Simulation summary

According to PBE+D3(BJ), Al3GaSb4 (space group P-43m, cubic) has a transverse speed of sound in a polycrystal of 2.550 km/s and an elastic Debye temperature of 274.6 K.

According to DFT-PBE, a (11-20)-oriented surface of InAuNiSn (space group P3m1, trigonal) (6.3 Å film) has a mean distance to the nearest neighbour of 2.616 Å, a distance between the film's outermost nuclei of 4.215 Å and a shortest distance between two atoms of 2.575 Å.

According to LAK, cuprous chromite (space group C2/m, monoclinic) has a largest spin moment on one atom of 2.824 μB. In experiments on CuCrO2 (R-3m), the ordered moment is 2.8 μB (single crystal, for Cr, 5 K, neutron diffraction).

According to DFT-PBEsol, La2LuScO6 (space group Pm, monoclinic) has a density of 6.172 g/cm³, a mean distance to the nearest neighbour of 2.128 Å, a lattice constant a of 6.225 Å, a lattice constant b of 4.010 Å, a lattice constant c of 6.621 Å and a β of the conventional cell of 104.8 °.

According to DFT-PBEsol, NbTaC2 (space group P4/mmm) has a density of states within about 0.2 eV of the Fermi level of 0.335 states/eV per atom and a mean Fermi velocity of 8.660 10⁵ m/s.

According to DFT-PBEsol, Sn substituting for Al in RuAl2 (space group P4/mmm) (1 in 16) (remark: doubtful) has a substitution energy of 0.79 eV.

According to PBE+D3(BJ), a Cl_{Se} center (site 1 of 6) in Pt2SSe3 (space group P3m1, trigonal) (1 in 18) has a density of states within about 0.4 eV of the Fermi level of 0.271 states/eV per atom.

According to PET-OMat-S+D3(BJ) (machine-learned potential), a 2D sheet of MoTe4Br (space group P-1, triclinic) (1 layer) has a cleavage energy of 0.39 J/m2.